Calculated properties

Formula & Symmetry & System & Theory & E$_{vac}$ − E$_F$ [eV] & experimental value \\
\hline
(103) La1 Mn2 P2 surface & I4/mmm & - & DFT (r2SCAN) & 3.03 & - \\
(010) Fe2 Pd5 surface & C2/c & - & DFT (r2SCAN) & 4.71 & - \\
(3-1-21) Ag6 Bi1 F12 surface & R-3 & - & DFT (r2SCAN) & 6.51 & - \\
(10-13) C2 Hf1 Ta3 surface & P-3m1 & - & DFT (r2SCAN) & 3.79 & - \\
(110) B2 Co9 Ge4 surface & I-42m & - & DFT (r2SCAN) & 4.84 & - \\
(102) Hf3 Si4 Zr2 surface & P4$_1$2$_1$2 & - & DFT (r2SCAN) & 3.92 & - \\
Sc4HgS2 & Cmcm & (130) surface & DFT (r2SCAN) & 3.42 & - \\
hcp Mg & P63/mmc & (0001) surface & DFT (r2SCAN) & 3.81 & work function 3.84 eV (hcp, (0001) face) \\
(111) B1 Rh3 Zr1 surface & Pm-3m & - & DFT (r2SCAN) & 4.96 & - \\
(105) Al1 Mn2 surface & I4/mmm & - & DFT (r2SCAN) & 4.28 & - \\
Y5N4 & P-3m1 & (01-12) surface & DFT (LDA) & 2.83 & - \\
(010) Hf2 Sb3 Te1 surface & Pnnm & - & r2SCAN+rVV10 & 4.27 & - \\
Bi5Se5S2 & C2/m & (20-3) surface & r2SCAN+rVV10 & 4.52 & - \\
(301) As1 Cu8 surface & I4/mmm & - & DFT (r2SCAN) & 4.83 & - \\
SrZn4Ge2 & Cmmm & (010) surface & DFT (r2SCAN) & 2.26 & - \\
(10-14) Mg1 Zr2 surface & R-3m & - & r2SCAN+rVV10 & 3.86 & - \\
(201) Hf1 N4 Y3 surface & Cmmm & - & DFT (r2SCAN) & 1.74 & - \\
(105) N3 Sc2 Zr1 surface & Immm & - & DFT (PBEsol) & 2.16 & - \\
(211) Fe3 Rh1 surface & P4/mmm & - & DFT (r2SCAN) & 4.32 & - \\
(10-17) N1 Nd2 surface & R-3m & - & r2SCAN+rVV10 & 2.82 & - \\
(041) Au1 Ca1 In2 surface & Cmcm & - & r2SCAN+rVV10 & 3.74 & - \\
(100) Au3 In1 surface & Pmmn & - & DFT (r2SCAN) & 4.82 & - \\
(221) L12 Cu$_3$Al surface & - & - & DFT (r2SCAN) & 4.64 & - \\
MgAg2Sn & Fm-3m & (110) surface & DFT (r2SCAN) & 4.21 & - \\